Computed values

We ran HSE06 on the (100) surface of MgZnO2 (Pmmn) (6.0 Å film) and found that its calculated band gap is 2.48 eV. When Mg0.5Zn0.5O (alloy) is measured, the band gap is 4.5 eV (film, metastable solid solution). When Ru2RhAl3 (P4/mmm) is calculated with r²SCAN+D3(BJ), the calculated band gap is 0.00 eV. When the (100) surface plane of Y<sub>2</sub>Sb (I4/mmm) (6.6-Å-thick slab) is calculated with HISS+SOC, the calculated band gap is 0.00 eV. When the (111) surface plane of VRu<sub>3</sub> (Pm-3m) (10.8-Å-thick slab) is calculated with r2SCAN, the calculated band gap is 0.00 eV. When Co<sub>3</sub>In (Pm-3m) is calculated with HSE06, the calculated band gap is 0.00 eV. When Ba6TiO8 (Fm-3m) is calculated with HSEsol, the calculated band gap is 3.30 eV. When the (10-10) surface plane of CaMg<sub>3</sub> (P6<sub>3</sub>/mmc) (11.7-Å-thick slab) is calculated with HSE06, the calculated band gap is 0.00 eV. When the (11-20) surface of Mg6Pd2Cu (P-3m1) (9.1 Å film) is calculated with HSE12s, the calculated band gap is 0.00 eV. We ran BEEF-vdW on Hg<sub>2</sub>Zn<sub>3</sub>S<sub>4</sub>Se (Cm) and found that its calculated band gap is 0.75 eV. When the (11-20) surface plane of Sc<sub>2</sub>BiSe (R3m) (5.8-Å-thick slab) is calculated with r2SCAN, the calculated band gap is 0.00 eV. We ran HSE06 on a (110) thin film of Ba<sub>2</sub>CaTeO<sub>6</sub> (roughly 12 Å in thickness, outermost O sites occupied by S) and found that its calculated band gap is 1.79 eV. We ran MS0 on the (110) surface plane of V<sub>2</sub>MoCr (Fm-3m) (12.6-Å-thick slab) and found that its calculated band gap is 0.00 eV. We ran SCAN on Ba2CN2BrCl (P1) and found that its calculated band gap is 4.31 eV. We ran LDA on the (100) surface plane of ordered InAs<sub>0.5</sub>Sb<sub>0.5</sub> (P4/nmm) (8.5-Å-thick slab) and found that its calculated band gap is 0.00 eV. In experiments on InAs0.5Sb0.5 (alloy, zinc blende, F-43m), the band gap is 0.11 eV (film, 5 K, magneto-infrared transmission). When Au2Cu3InSn6 (P-3m1) is calculated with HSE06, the calculated band gap is 0.00 eV. We ran HSE06 on the (11-20) surface plane of PdNi<sub>3</sub>GeSi (P3m1) (4.0-Å-thick slab) and found that its calculated band gap is 0.00 eV. We ran LDA on ordered CdS<sub>0.5</sub>Se<sub>0.5</sub> (Pmmn) and found that its calculated band gap is 0.00 eV. When the (100) surface plane of Sr<sub>2</sub>OPo (P4/nmm) (9.6-Å-thick slab) is calculated with HSE06, the calculated band gap is 1.91 eV. When Mg4Zr4Cu3AgIn4 (P-43m) is calculated with r2SCAN, the calculated band gap is 0.00 eV. When ScSiGeTaO8 (I-4m2) is calculated with LDA, the calculated band gap is 3.74 eV. When the (11-20) surface plane of ilmenite nickel titanate (R-3) (5.0-Å-thick slab) is calculated with HISS (remark: not the ground state), the calculated band gap is 4.31 eV. When the (100) surface plane of HfCoSi (I4/mmm) (9.2-Å-thick slab) is calculated with HISS, the calculated band gap is 0.00 eV. When MoReS2Te2 (Imm2) is calculated with r2SCAN, the calculated band gap is 0.00 eV. We ran BEEF-vdW on GdPt<sub>2</sub>Si<sub>2</sub> (P4/nmm) and found that its calculated band gap is 0.00 eV. We ran HSE06 on the (10-10) surface plane of Mg<sub>2</sub>Ga (P6<sub>3</sub>/mmc) (10.8-Å-thick slab) and found that its calculated band gap is 0.00 eV. When Cr<sub>2</sub>Ga<sub>2</sub>Se<sub>3</sub>S<sub>3</sub> (Cm) is calculated with rev-vdW-DF2, the calculated band gap is 0.68 eV. We ran HSE06 on the (10-10) surface plane of RbAgF<sub>2</sub> (R-3m) (11.8-Å-thick slab) and found that its calculated band gap is 2.26 eV. We ran PBEsol on a (110) thin film of LaIn (roughly 14 Å in thickness, outermost In sites occupied by Cd) and found that its calculated band gap is 0.00 eV. We ran LDA on the (110) surface plane of Ru<sub>2</sub>CoNi<sub>2</sub>Al<sub>5</sub> (P4mm) (4.2-Å-thick slab) and found that its calculated band gap is 0.00 eV. We ran HSE06 on the (100) surface plane of Pd<sub>2</sub>TeSe<sub>2</sub>S (P2<sub>1</sub>) (12.2-Å-thick slab) and found that its calculated band gap is 0.00 eV. When Ga<sub>4</sub>TaNb<sub>3</sub>O<sub>16</sub> (C2) is calculated with HSE06, the calculated band gap is 4.82 eV. When the (110) surface plane of ordered Hf<sub>0.5</sub>Ti<sub>1.5</sub>Ga (Pmc2<sub>1</sub>) (9.5-Å-thick slab) is calculated with HSE06, the calculated band gap is 0.00 eV.